DFT results

BaAu₄Ga₄ in I4/m by r²SCAN => volume 21.5 Å³ per atom
B₂CS in I4̄2d by r²SCAN+rVV10 => volume 8.8 Å³ per atom
disulfur dinitride (S₂N₂) in P2₁/c by rev-vdW-DF2 => volume 16.2 Å³ per atom
hafnium(IV) nitride (Hf₃N₄) in Pnma by r²SCAN+rVV10 => volume 11.4 Å³ per atom [observed: Hf3N4 (I-43d): volume = 10.75 Å³/atom (diffraction)]
Mg₄TeSe₂S in Pmn2₁ by r²SCANh => volume 26.9 Å³ per atom
NbMoS₄ in R3m by rev-vdW-DF2 => volume 18.4 Å³ per atom
zinc-blende ZnSe in F4̄3m by r²SCAN+rVV10 => volume 22.4 Å³ per atom [observed: volume = 22.55 Å³/atom (diffraction)]
Be₂SnGeAs₄ in I4̄ by r²SCAN => volume 21.0 Å³ per atom
Cr2VTe4 in C2/m by r²SCAN+rVV10 => volume 24.5 Å³ per atom
Ca₃CdO₄ in Cmmm by r²SCAN+rVV10 => volume 13.4 Å³ per atom
BaMg2O3 in Immm by r²SCAN => volume 13.2 Å³ per atom
La₂SnSi₂ in P4/mbm by r²SCAN+rVV10 => volume 25.4 Å³ per atom
Aurivillius-phase strontium bismuth niobate in Cmc2₁ by r²SCAN+rVV10 => volume 13.6 Å³ per atom [observed: volume = 13.53 Å³/atom (diffraction)]
Hf3SiO8 in P-43m by HSE06 => volume 10.4 Å³ per atom
In₄SbS₃ in I4/mmm by r²SCAN+rVV10 => volume 23.4 Å³ per atom